Computed values

With r2SCAN, we obtain for SmAuAl3 in I4mm a volume of 19.8 Å³ per atom.
Calculations on Pt9 Si1 in Pmma with r2SCAN yield a volume of 15.4 Å³ per atom.
With r2SCAN, we obtain for HfNbNi2 in Pmmn a volume of 15.2 Å³ per atom.
With r2SCAN, we obtain for Hf1 Mn1 Zn2 in P2_1/m (spin-paired calculation) a volume of 14.7 Å³ per atom.
With r²SCAN+U, we obtain for Ba2 Bi1 Ga1 O5 in P2_1 a volume of 16.9 Å³ per atom.
With r²SCAN+rVV10, we obtain for Be1 Cd2 Te3 in Cmc2_1 a volume of 29.9 Å³ per atom.
With r2SCAN, we obtain for O8 P2 Zn3 in P-1 a volume of 11.1 Å³ per atom. In experiments on O8 P2 Zn3 (C2/c), the volume is 12.80 Å³/atom (diffraction).
With r2SCAN, we obtain for Co1 N4 V1 Y2 in C2 a volume of 12.7 Å³ per atom.
With r²SCAN+U, we obtain for Ni3 O5 Zr1 in Cm a volume of 10.7 Å³ per atom.
Calculations on N1 Sc1 Zr1 in R3m with r2SCAN yield a volume of 15.6 Å³ per atom.
Calculations on B6P in R-3m with r2SCAN yield a volume of 8.7 Å³ per atom.
Calculations on Fe3 Ni1 Y6 in Cm with r2SCAN yield a volume of 23.8 Å³ per atom.
Calculations on KFeTe2 in I-42d with r²SCAN+rVV10 yield a volume of 34.1 Å³ per atom.
Calculations on B1 Y3 in R-3m with r2SCAN yield a volume of 24.9 Å³ per atom.
With r²SCAN+rVV10, we obtain for Be1 Ga2 Te2 in Cm a volume of 25.1 Å³ per atom.
Calculations on YNiO3 in P1 with r2SCAN yield a volume of 12.1 Å³ per atom.
Calculations on N3 V4 in Pbam with r2SCAN yield a volume of 9.5 Å³ per atom.
Calculations on Cu3 Mo1 O6 in P-1 with r2SCAN yield a volume of 12.2 Å³ per atom.
With r2SCAN, we obtain for Br5 P1 in F-43m a volume of 75.4 Å³ per atom. Experiment gives Br5 P1 (Pbcm) a volume of 32.83 Å³/atom (diffraction).
Calculations on Mn2MoO6 in P-1 with HSE06 yield a volume of 11.2 Å³ per atom.
With r²SCAN+U, we obtain for Ge2 O4 Ti1 in P4_2/mbc a volume of 13.8 Å³ per atom.
With r²SCAN+U, we obtain for Fe2Ga2VO8 in C2/m a volume of 11.2 Å³ per atom.
With r²SCAN+rVV10, we obtain for PtSnSb in P213 (no spin) a volume of 22.9 Å³ per atom.
Calculations on Cu19 Pd7 Pt6 in Fm-3m with r2SCAN yield a volume of 13.0 Å³ per atom.
With r2SCAN, we obtain for antiperovskite Mn3NiN in Pm-3m a volume of 11.7 Å³ per atom. In experiments on it, the volume is 11.74 Å³/atom (diffraction).
Calculations on Bi2 Na1 O6 Sb1 in P2_1/c (spin-paired calculation) with r²SCAN+rVV10 yield a volume of 14.4 Å³ per atom.
Calculations on Cu5 In1 Te4 in P1 with r²SCAN+rVV10 yield a volume of 23.2 Å³ per atom.
Calculations on Hf1 Mo1 Sn1 Te6 in C2/m with r²SCAN+rVV10 yield a volume of 29.9 Å³ per atom.
Calculations on Fe1 Ga1 N2 in P3m1 with r2SCAN yield a volume of 11.4 Å³ per atom.
Calculations on Ba2 P4 Si1 Ti1 in C2/c with r2SCAN yield a volume of 26.2 Å³ per atom.
Calculations on Pt2 Se1 in Pm-3n with r²SCAN+rVV10 yield a volume of 19.9 Å³ per atom.
With r²SCAN+rVV10, we obtain for Ir1 O4 Sn1 in P2/m a volume of 11.3 Å³ per atom.